{"formula": "tetragonal platinum(II) sulfide", "case": "ε_biaxial = -0.75%, strain plane (001)", "xc": "r2SCAN meta-GGA", "calculated widest gap near the Fermi level [eV]": 0.657, "calculated gap between filled and empty levels [eV]": 0.657, "lab value": "unstrained PtS (P42/mmc): optical gap = 1.4 eV (at an unstated temperature, by diffuse reflectance)"}
{"formula": "α-H₂LiN", "sg": "I4̄, #82", "case": "carbon-for-nitrogen substitution, 12.5% C doping", "xc": "r2SCAN meta-GGA", "calculated widest gap near the Fermi level [eV]": 2.421, "calculated gap between filled and empty levels [eV]": 2.421}
{"formula": "La2SSe2", "sg": "P-6m2", "case": "neutral S-on-Se antisite, 35-atom cell", "xc": "DFT (PBE)", "calculated widest gap near the Fermi level [eV]": 1.312, "calculated gap between filled and empty levels [eV]": 1.312}
{"formula": "BaO₉Si₃Ti", "sg": "P6̄c2, #188", "case": "neutral barium interstitial, 28-atom supercell", "xc": "B3LYP", "remark": "doubtful", "calculated widest gap near the Fermi level [eV]": 2.976, "net spin moment of the cell [μB]": 2, "largest spin moment on one atom [μB]": 0.712}
{"formula": "MgO₂Zn", "sg": "P3m1, #156", "case": "neutral oxygen monovacancy (site 8 of 8), 48-atom supercell", "xc": "vdW-DF-cx", "calculated widest gap near the Fermi level [eV]": 1.564, "calculated gap between filled and empty levels [eV]": 1.564, "lab value": "Mg0.5Zn0.5O (alloy): band gap = 4.5 eV (film)"}
{"formula": "CdMgSSe", "sg": "Pmm2, #25", "case": "phosphorus-for-selenium substitution, 1-in-8 replacement", "xc": "DFT-LDA", "calculated widest gap near the Fermi level [eV]": 1.173, "calculated gap between filled and empty levels [eV]": 0.000}
{"formula": "sodium chromate", "sg": "Cmcm, #63", "case": "nitrogen-for-oxygen substitution (3-fold site), 12.5% N doping", "xc": "DFT (PBEsol)", "calculated widest gap near the Fermi level [eV]": 1.602, "calculated gap between filled and empty levels [eV]": 0.159}
{"formula": "AlGa₂InO₆", "sg": "R3, #146", "case": "neutral indium on the gallium site (site 1 of 2), 40-atom supercell", "xc": "PBE+D3(BJ)", "calculated widest gap near the Fermi level [eV]": 2.651, "calculated gap between filled and empty levels [eV]": 2.651}